Simulation summary

| compound | space group | system | experiment | theory | remark | result |
|---|---|---|---|---|---|---|
| KLuS₂ | #166 | - | volume 24.61 Å³/atom (301 K, diffraction) | PET-OMat-S (machine-learned potential) | - | atomic volume 25 Å³/atom |
| AlBN2 | Amm2 | at 1 GPa | - | HSE06@PBE | - | calculated E_g (direct) 4.538 eV |
| PbTl2GeTe2 | - | sheet, +2.4% uniaxial strain along a shortest lattice vector | - | PBE | doubtful | density of states within about 0.2 eV of the Fermi energy 0.059 states/eV per atom |
| fluorite-type CoSi2 | Fm-3m | - | volume 12.87 Å³/atom (diffraction) | r2SCAN | - | atomic volume 13 Å³/atom |
| PbCuTe₂ | #123 | - | - | PBE | doubtful: it includes the strain energy of another functional's geometry | ΔH_f 0.1 eV atom⁻¹ |
| Tl₂PbO₃ | #63 | - | - | MACE-MPA-0 (machine-learned potential) | - | atomic volume 21 Å³/atom |
| Ni3Ag3Sn2 | Pm | - | - | PBE | doubtful: it includes the strain energy of another functional's geometry | ΔH_f 0.2 eV atom⁻¹ |
| Ag2MnSn | Fm-3m | - | - | PBEsol | - | ΔH_f 0.2 eV atom⁻¹ |